Computed values

Pb3MgS2Se2 (R3m) by HSE06 -> calculated direct gap Eg,dir 0.928 eV
h-BN (P63/mmc), -1.2% biaxial strain in the (0001) plane by HSE06 -> calculated direct gap Eg,dir 6.080 eV [observed: BN (hexagonal (layered), P63/mmc): smallest direct gap = 6.42 eV (film, 300 K, photocurrent excitation spectroscopy)]
roquesite (copper indium sulfide), biaxial ε∥ = -2%, (100) plane by B3LYP -> calculated direct gap Eg,dir 1.442 eV, E_strained − E_unstrained 4.233 meV per atom, average of the two in-plane principal stresses (tension taken as positive) -1.519 GPa [observed: unstrained CuInS2 (chalcopyrite, I-42d): band gap = 1.55 eV (direct)]
CdTe (cadmium telluride), biaxial ε∥ = +1%, (110) plane by HSE06 -> calculated direct gap Eg,dir 1.416 eV [observed: unstrained CdTe (F-43m): band gap = 1.45 eV (298 K)]
triclinic Y2W2S9 (P-1) by PBEsol -> calculated direct gap Eg,dir 0.502 eV
rhombohedral KLi2Bi (R-3m) by HSE06 -> calculated direct gap Eg,dir 0.650 eV, direction-averaged hole mass mh (harmonic mean) 0.217 m_0
gamma-cesium lead iodide (Pnma) by r2SCAN0 -> calculated direct gap Eg,dir 4.172 eV
orthorhombic RhSbO4 (Cmmm) by HSE06 (remark: doubtful) -> calculated direct gap Eg,dir 1.307 eV
LaSeO3F (P21/m) by BEEF-vdW -> calculated direct gap Eg,dir 4.052 eV
cubic AlN (aluminum nitride) (F-43m) by DD-r2SCANH -> calculated direct gap Eg,dir 6.473 eV [observed: AlN (F-43m): smallest direct gap = 5.93 eV (film, spectroscopic ellipsometry)]
rhombohedral ordered GeS0.2Se0.4Te0.4 (R3m) by OFR2 -> calculated direct gap Eg,dir 0.388 eV
tetragonal Ba2HfSe4 (I4/mmm), biaxial ε∥ = +1.5%, (001) plane by mBJ -> calculated direct gap Eg,dir 1.289 eV
rhombohedral ordered Ge0.75Si0.25 (R3m), biaxial ε∥ = +2%, (0001) plane by GFN1-xTB (tight binding) -> calculated direct gap Eg,dir 0.344 eV
Al5PAs4 (I-4) by evGW0@PBEsol -> calculated direct gap Eg,dir 2.489 eV
K2Li2SeTe (P4mm), +1.2% uniaxial strain along [110] by HISS -> calculated direct gap Eg,dir 3.599 eV, E_strained − E_unstrained 0.489 meV per atom, applied uniaxial stress (σ > 0 for tension) 0.477 GPa
ScLiTe2 (R3m) by B1WC -> calculated direct gap Eg,dir 2.072 eV
lithium niobate-type magnesium titanate by HSE06 -> calculated direct gap Eg,dir 5.333 eV [observed: MgTiO3 (geikielite, R-3): band gap = 3.7 eV]
orthorhombic B3As2Sb (Imm2), uniaxial [010] strain of +3% by LDA -> calculated direct gap Eg,dir 1.023 eV
tetragonal In3Ga2Al2Sb7 (I-4m2) by PBEsol (remark: doubtful: the gap is so narrow that the bands may be crossed or inverted) -> calculated direct gap Eg,dir 0.092 eV
tetragonal NaCdPO4 (sodium cadmium phosphate) (I-4), biaxial ε∥ = +3%, (100) plane by DD-RSH-CAM -> calculated direct gap Eg,dir 8.229 eV
WZ aluminum arsenide, uniaxial [0001] strain of +1.2% by GW (G₀W₀@HSE06) -> calculated direct gap Eg,dir 3.018 eV [observed: unstrained AlAs (zincblende, F-43m): smallest direct gap = 3.1 eV (low temperature)]
tetragonal Sr2AlO3H (I4mm), biaxial ε∥ = +3%, (110) plane by WC -> calculated direct gap Eg,dir 4.090 eV
tetragonal Sr2CdO2ClBr (I4mm), constrained to the Sr2ZnO2ClBr lattice by HSE06 -> calculated direct gap Eg,dir 3.100 eV
monoclinic Cs2Zn2SnTe4 (C2/m), constrained to the Cs2Cd2SnTe4 lattice by HSE06 -> calculated direct gap Eg,dir 1.539 eV
akimotoite (MgSiO3) (R-3), +2.25% shear strain between [11-20] and [0001] by PBEsol -> calculated direct gap Eg,dir 6.131 eV [observed: unstrained MgSiO3 (enstatite, Pbca): band gap = 8.8 eV (300 K, normal-incidence specular reflectance)]
trigonal Zr2SnS2Se4 (P3m1) by TASK -> calculated direct gap Eg,dir 1.782 eV
HgMg3S2Te2 (P3m1) by r2SCAN -> calculated direct gap Eg,dir 1.010 eV
NbS2F2 (P-1) by HSE06+D3(BJ) -> calculated direct gap Eg,dir 2.736 eV, direction-averaged hole mass mh (harmonic mean) 3.454 m_0, GH 26.18 GPa, E_Hill 66.22 GPa, Poisson's ratio (Hill) 0.265
AlBN2 (Pmn21), at 12 GPa by vdW-DF3-opt1 -> calculated direct gap Eg,dir 4.622 eV
CdAg2SnS4 (I-4) by HSE06 -> calculated direct gap Eg,dir 1.534 eV, direction-averaged hole mass mh (harmonic mean) 0.485 m_0
monoclinic RbPBr6 (C2/m), biaxial ε∥ = +3%, (001) plane by LDA (remark: doubtful: the gap is so narrow that the bands may be crossed or inverted) -> calculated direct gap Eg,dir 0.294 eV
kesterite copper zinc germanium sulfide, biaxial ε∥ = +3%, (100) plane by PBEsol -> calculated direct gap Eg,dir 0.458 eV [observed: unstrained Cu2ZnGeS4 (I-4): band gap = 2.25 eV (single crystal, spectroscopic ellipsometry at room temperature)]